Computed values

| Formula | Space group | Case | Theory | Remark | Result | expt. |
|---|---|---|---|---|---|---|
| fcc technetium | - | - | DFT (PBE) | - | lattice constant a 3.868 Å; density 11.23 g/cm³; mean distance to the nearest neighbour 2.735 Å; mean distance from Tc to its 12 nearest neighbours 2.735 Å | Tc (hexagonal, P63/mmc): density 11.5 g/cm³ (293.15 K) |
| VSSe | - | atomically thin sheet | PBE+D3(BJ) | doubtful | lattice constant a 3.218 Å; mean distance to the nearest neighbour 2.387 Å; height between the outermost atoms 3.067 Å | - |
| tetragonal WMo3 | P4/mmm, tetragonal | - | DFT (PBE) | - | lattice constant a 3.163 Å; lattice constant c 6.328 Å; density 12.37 g/cm³; mean distance to the nearest neighbour 2.738 Å; mean distance from W to its 8 nearest neighbours 2.743 Å | - |
| BiSbTe3 | - | atomically thin sheet, 2L, θ = 180°, Te aligned over a deeper Te atom | PBE+D3(BJ) | - | lattice constant a 4.287 Å; mean distance to the nearest neighbour 3.049 Å; height between the outermost atoms 17.77 Å; spacing of the two layers' centres 10.28 Å | - |
| orthorhombic IrCoSi2 | Pmc21, orthorhombic | - | DFT (PBE) | - | lattice constant a 3.025 Å; lattice constant b 6.215 Å; lattice constant c 5.491 Å; density 9.889 g/cm³; mean distance to the nearest neighbour 2.310 Å; mean distance from Ir to its 12 nearest neighbours 2.705 Å | - |
| orthorhombic RbO | Immm, orthorhombic | - | DFT (PBEsol) | - | lattice constant a 4.166 Å; lattice constant b 5.931 Å; lattice constant c 7.021 Å; density 3.885 g/cm³; mean distance to the nearest neighbour 2.148 Å; mean distance from Rb to its 6 nearest neighbours 2.815 Å | a = 4.201 Å (experimental cell quoted from Crystal Structures 1, on the paper's own axes), density 3.65 g/cm³ (273 K) |
| VTe2 | - | sheet, two layers, turned 180°, Te over a hollow | rev-vdW-DF2 | - | lattice constant a 3.586 Å; mean distance to the nearest neighbour 2.701 Å; height between the outermost atoms 10.19 Å; spacing of the two layers' centres 6.695 Å | - |
| gamma-MoNi3 | - | - | DFT (PBEsol) | - | lattice constant a 4.179 Å; lattice constant b 4.964 Å; lattice constant c 4.405 Å; density 9.886 g/cm³; mean distance to the nearest neighbour 2.475 Å; mean distance from Mo to its 12 nearest neighbours 2.532 Å | a = 5.06 Å (oP8, on the paper's own axes) |
| Ti2PBr | P-6m2 | - | DFT (PBE) | - | lattice constant a 3.368 Å; lattice constant c 6.924 Å; density 5.044 g/cm³; mean distance to the nearest neighbour 2.541 Å; mean distance from Br to its 6 nearest neighbours 2.740 Å | - |
| TaCuS2 | P63mc | - | DFT (PBE) | - | lattice constant a 3.376 Å; lattice constant c 13.34 Å; density 7.787 g/cm³; mean distance to the nearest neighbour 2.314 Å; mean distance from Cu to its 4 nearest neighbours 2.315 Å | - |
| indium(II) sulfide | - | atomically thin sheet, double layer, interlayer rotation 180°, S–S eclipsed across the interface | PBE+D3(BJ) | - | lattice constant a 3.857 Å; mean distance to the nearest neighbour 2.529 Å; height between the outermost atoms 13.99 Å; spacing of the two layers' centres 8.796 Å | - |
| indium(II) telluride | - | atomically thin sheet, bilayer, parallel stacking, Te above a hollow site | PBE+D3(BJ) | - | lattice constant a 4.309 Å; mean distance to the nearest neighbour 2.823 Å; height between the outermost atoms 14.30 Å; spacing of the two layers' centres 8.699 Å | - |